{"formula": "copper (Cu)", "lab value": "volume = 11.81 Å³/atom (diffraction)", "xc": "PBE", "average volume per atom [Å³ per atom]": 11.9}
{"formula": "ordered Ti0.5Zr0.5O2", "sg": "R-3m", "xc": "PBEsol", "average volume per atom [Å³ per atom]": 10.0}
{"formula": "ordered Sr0.5Ca0.5RuO3", "sg": "P4/mmm", "xc": "vdW-DF-cx", "remark": "doubtful", "average volume per atom [Å³ per atom]": 12.0}
{"formula": "TiVSi4 (titanium vanadium silicide)", "sg": "Amm2", "xc": "PBE", "average volume per atom [Å³ per atom]": 13.8}
{"formula": "Al6PAs2Sb3", "sg": "P3m1", "case": "+1.5% biaxial strain in the (0001) plane", "xc": "PET-OMat-S (machine-learned potential)", "average volume per atom [Å³ per atom]": 26.9}
{"formula": "ordered Ge0.25Si0.75", "sg": "Pmm2", "case": "at p = 2 GPa", "xc": "GFN1-xTB (tight binding)", "average volume per atom [Å³ per atom]": 22.0}
{"formula": "ordered Mg0.75Zn0.25O", "sg": "Cmmm", "xc": "PBEsol", "average volume per atom [Å³ per atom]": 9.4}
{"formula": "GaAlSb2", "sg": "R3m", "xc": "PBE", "average volume per atom [Å³ per atom]": 30.4}
{"formula": "ZrMoSiN", "sg": "R3m", "xc": "MACE-MPA-0 (machine-learned potential)", "average volume per atom [Å³ per atom]": 14.4}
{"formula": "fcc magnesium metal", "lab value": "Mg (P63/mmc): volume = 23.79 Å³/atom (diffraction)", "xc": "r2SCAN+D4", "average volume per atom [Å³ per atom]": 22.5}
{"formula": "Nb-W-Mo compound NbW2Mo3", "sg": "C2/m", "case": "ε_biax = +1.6% in the (001) plane", "xc": "PET-MAD-S 1.6 (machine-learned potential)", "average volume per atom [Å³ per atom]": 16.5}
{"formula": "KAlZr2O6", "sg": "Amm2", "case": "started as Cm", "xc": "r2SCAN", "average volume per atom [Å³ per atom]": 18.0}
{"formula": "Sb2S2Te", "sg": "I4/mmm", "case": "at p = 2 GPa", "xc": "PET-OMat-S (machine-learned potential)", "average volume per atom [Å³ per atom]": 24.9}
{"formula": "HfTiO4", "sg": "I-4m2", "case": "+2.4% biaxial strain in the (001) plane", "xc": "MACE-MPA-0 (machine-learned potential)", "average volume per atom [Å³ per atom]": 13.3}
{"formula": "ordered Ta0.5Nb0.5MoCo4", "sg": "P3m1", "case": "-1% strain applied along the [1-100] axis", "xc": "MACE-MPA-0 (machine-learned potential)", "average volume per atom [Å³ per atom]": 12.5}
{"formula": "InSbTe3", "sg": "C2/m", "xc": "vdW-DF-cx", "average volume per atom [Å³ per atom]": 31.4}
{"formula": "Sc2In2AlGaN6", "sg": "Pm", "case": "ε_biax = +1% in the (010) plane", "xc": "PET-MAD-S 1.6 (machine-learned potential)", "average volume per atom [Å³ per atom]": 11.0}
{"formula": "A-type yttrium(III) oxide", "sg": "P-3m1", "lab value": "Y2O3 (Ia-3): volume = 15.07 Å³/atom (298 K, diffraction)", "xc": "PBEsol", "average volume per atom [Å³ per atom]": 13.2}
{"formula": "Fe-Co compound FeCo2", "sg": "C2/m", "xc": "EAM (force field)", "average volume per atom [Å³ per atom]": 11.2}
{"formula": "Ga2O2Se", "sg": "I4/mmm", "xc": "SevenNet-0 (machine-learned potential)", "average volume per atom [Å³ per atom]": 13.6}
{"formula": "SnWS3Se", "sg": "P3m1", "xc": "r2SCAN+D3(BJ)", "average volume per atom [Å³ per atom]": 20.7}
{"formula": "CSi2", "sg": "Cm", "xc": "PBEsol", "average volume per atom [Å³ per atom]": 13.0}
{"formula": "Tl6TeO6", "sg": "R-3", "case": "+0.75% strain applied along the [1-100] axis", "xc": "PBE", "average volume per atom [Å³ per atom]": 23.5}
{"formula": "MgCdTe2", "sg": "P3m1", "case": "-1.5% biaxial strain in the (0001) plane", "xc": "PET-MAD-S 1.6 (machine-learned potential)", "average volume per atom [Å³ per atom]": 33.9}